At the HSEsol level, HfSnS2Se2 [Pm] shows a theoretical band gap of 0.0 eV.
At the PBE+D3 level, In₆AsSb₅ [Cm, #8] shows a formation energy of -0.1 eV per atom.
At the HSE03 level, the GeSiO₄ (100) surface [Cmmm, #65] (12.3 Å thick layer) shows an electron affinity of 5.2 eV.
According to GGA-PBE, an atomically thin sheet of PtSeTe [P3m1, #156] (4-layer) (remark: doubtful) has a work function of 5.1 eV.
At the GGA-PBEsol level, FeCo₄ [C2/m, #12] shows a lattice constant a of 8.141 Å, a lattice constant b of 2.467 Å, a lattice constant c of 6.031 Å, a density of 9.171 g/cm³, a mean distance to the nearest neighbour of 2.432 Å and a β of the conventional cell of 119.3 °.
According to rSCAN, the hcp Li (0001) surface [P6₃/mmc, #194] (10.2 Å thick layer) has a theoretical band gap of 0.0 eV. In the lab, bulk Li (bcc, Im-3m) shows a band gap of 0 eV (a metal, no gap).
According to GGA-PBEsol, a substitutional Ta impurity at the Mo site (TaMo) (site 2 of 2) in CaCdMo₂O₈ [I4̄, #82] (1/4 substitution) has a lattice constant a of 5.221 Å, a lattice constant c of 11.05 Å, a mean distance from the doped site to its 4 nearest neighbours of 1.879 Å and a change in volume per atom of 0.017 %.
According to GGA-PBEsol, the (100) surface of MgSiO3 [C2/m] (20.7 Å film) has an ionization potential of 6.5 eV.
According to GGA-PBEsol, corundum-type In2O3 [R-3c] has a volume of 13 Å³ per atom. Measurements on it find a volume of 12.61 Å³/atom (diffraction).
At the r²SCAN level, the (100) surface of ZrTi4N5 [C2/m] (4.4 Å film) shows a work function of 4.1 eV.
At the PBE0@PBE level, the diamond-cubic Ge (001) surface (slab thickness 7.1 Å, H-passivated) shows a theoretical band gap of 3.1 eV.
At the GGA-PBE level, WReO6 [P4/mmm] shows a lattice constant a of 3.814 Å and a lattice constant c of 7.630 Å.
At the r²SCAN level, the (001) surface of MgAg2 [Immm] (13.3 Å film) shows a density of states within about 0.2 eV of the Fermi level of 0.277 states/eV per atom.
At the PBE+D3(BJ) level, an atomically thin sheet of PbSiAs₂ [R3m, #160] (number of layers: 1) shows a mean distance to the nearest neighbour of 2.460 Å, a height between the outermost atoms of 4.870 Å and a lattice constant a of 3.899 Å.
At the GGA-PBEsol level, the VMoN₂ (112̄0) surface [P6̄m2, #187] (7.1 Å thick layer) shows a density of states within about 0.2 eV of the Fermi level of 0.608 states/eV per atom.
According to GGA-PBE, In3GaP4 [P-4m2] (under +1.6% of biaxial strain in the (001) plane (on the ordered crystal's own axes)) has a theoretical widest gap near the Fermi level of 0.473 eV and a theoretical gap between filled and empty levels of 0.473 eV. When In0.75Ga0.25P (P63mc) is measured, the band gap is 1.6 eV (nanostructure, 10 K, photoluminescence assigned to band-to-band emission).